First-principles data

Ta2CSi (space group R-3m) / PET-MAD-S 1.6 (machine-learned potential) / compression modulus: 207 GPa
rhombohedral SrSn2As2 (space group R-3m), (0001) plane strained biaxially by +0.8% / revPBE+D3(BJ) / cell volume per atom: 27.0 Å^3/atom; vs measured: unstrained SrSn2As2 (R-3m): volume = 27.27 Å³/atom (diffraction)
Heusler MnNi2Ge, under an applied pressure of 7.5 GPa / DFT (LDA) / DOS within ~0.2 eV of EF: 0.667 states/eV per atom / avg. Fermi velocity vF: 3.850 10⁵ m/s / spin polarization around the Fermi energy: -26.03 % / maximum site-projected spin moment: 3.006 μB
BiCl3, sheet, -2.4% biaxial strain in its plane / PBEsol+D3 / ionization energy: 7.54 eV
orthorhombic ordered Cd0.75Mg0.25S0.5Se0.5 (space group Cmm2) / DFT-PBEsol / isotropic aggregate VS: 1.861 km s⁻¹ / ΘD (elastic): 211.2 K
cubic Rb2PtH6 (space group Fm-3m) / GW (G₀W₀@PBE) / calculated band-gap energy: 6.46 eV
trigonal CoAg2Al (space group P3m1), alternating spin-up and spin-down (10-10) planes / DFT-PBEsol / DOS within ~0.4 eV of EF: 0.754 states/eV per atom / maximum site-projected spin moment: 0.890 μB
rhombohedral LiBS2 (space group R3m), under an applied pressure of 2 GPa / mBJ / orientationally averaged effective hole mass (harmonic average): 0.939 m0
SnSeTe, sheet, on the lattice of MoSeTe / DFT-PBE (remark: doubtful) / WF: 5.70 eV
trigonal KTlCl2 (space group P-3m1), lattice fixed to that of KTlBr2 / DFT-PBE / me*: 0.48 m0
rhombohedral ordered Mg0.5Zn0.5SnO3 (space group R3), (0001) plane strained biaxially by +1.5% / RPBE+D3 / orientationally averaged effective hole mass (harmonic average): 2.052 m0
orthorhombic TiTaNbRu3 (space group Amm2) / DFT-PBEsol / ΔEf: -0.41 eV atom⁻¹
trigonal Pb2Bi2Se5 (space group P-3m1) / DFT-HSE06 / calculated band-gap energy: 0.85 eV
cubic K2AgAsI6 (space group Fm-3m), under an applied pressure of 2 GPa / WC / calculated band-gap energy: 0.00 eV
rhombohedral ordered In0.5Al0.5Sb (space group R3m) / DFT-PBEsol / calculated band-gap energy: 0.40 eV
TiSn2S3Se3 (space group P3m1), at 0.5 GPa / rev-vdW-DF2 / DOS within ~0.2 eV of EF: 0.106 states/eV per atom
orthorhombic MnCoSi (space group Pnma) / DFT-PBEsol / cell volume per atom: 11.4 Å^3/atom; vs measured: volume = 12.34 Å³/atom (diffraction)
Mg2HgS2Se (space group P3m1) / vdW-DF / ΔEf: -1.18 eV atom⁻¹
HfVO4 (space group Pmc21), +0.5% uniaxial strain along [001] / DFT (LDA) / unit cell dimension a: 3.812 Å / lattice constant b: 9.040 Å / length of lattice vector c: 5.857 Å / density ρ: 4.829 g/cm³ / average nearest-neighbour interatomic distance: 1.855 Å / smallest first-neighbour distance of hafnium: 1.906 Å
cubic TiNbRh4 (space group F-43m) / MACE-MPA-0 (machine-learned potential) (remark: without LO-TO splitting) / highest optical phonon frequency at Γ: 330 cm^-1
monoclinic ordered Hf0.5Zr0.25Ti0.25Si (space group Pm) / PET-MAD-S 1.6 (machine-learned potential) / shear modulus (VRH average): 91.69 GPa / Hill-averaged Young's modulus: 224.8 GPa / Poisson's ratio (Hill): 0.226 / polycrystalline P-wave velocity: 5.840 km s⁻¹ / isotropic aggregate VS: 3.475 km s⁻¹ / ΘD (elastic): 448.7 K
CdAuSb (space group P4/nmm) / MACE-MPA-0 (machine-learned potential) / cell volume per atom: 26.0 Å^3/atom
trigonal CaSnPbCl6 (space group P312), (0001) plane strained biaxially by +1.2% / DFT-PBEsol / cell volume per atom: 29.2 Å^3/atom
Cs2NaBiI6 (space group P4/mmm), P4/mmm order with 33% unlike pairs / PBE+D3 / cell volume per atom: 48.1 Å^3/atom
trigonal Mg3Zn3S5Se (space group P3m1) / PET-OMat-S (machine-learned potential) / compression modulus: 58 GPa
schuetteite (Hg3SO6) (space group P3121), (0001) biaxial strain, ε∥ = +2.4%, ε⊥ = 0 / r2SCAN+D3(BJ) / me*: 0.31 m0
Pb2CdI6 (space group P3m1) / PBEsol+D3 / me*: 0.44 m0
rhombohedral TiRuO3 (space group R3c) / PET-OMat-S (machine-learned potential) (remark: doubtful: it relaxed to a cell whose proportions differ from the given one's by over 8%) / cell volume per atom: 10.4 Å^3/atom
tetragonal FeCo2CSn (space group P4/mmm), (001) plane strained biaxially by +0.75% / DFT-PBE / cell volume per atom: 11.6 Å^3/atom
orthorhombic InGaAlSb3 (space group Imm2), -0.5% uniaxial strain parallel to [001] / DFT-PBEsol / unit cell dimension a: 4.442 Å / lattice constant b: 4.449 Å / length of lattice vector c: 18.60 Å / density ρ: 5.210 g/cm³ / average nearest-neighbour interatomic distance: 2.688 Å / smallest first-neighbour distance of gallium: 2.663 Å
orthorhombic K2AuCuO4 (space group Amm2) / DFT-PBEsol (remark: doubtful) / unit cell dimension a: 5.729 Å / lattice constant b: 4.422 Å
trigonal ordered Hf0.5Zr0.5TiNbN3 (space group P3m1) / DFT-PBEsol / DOS within ~0.4 eV of EF: 0.389 states/eV per atom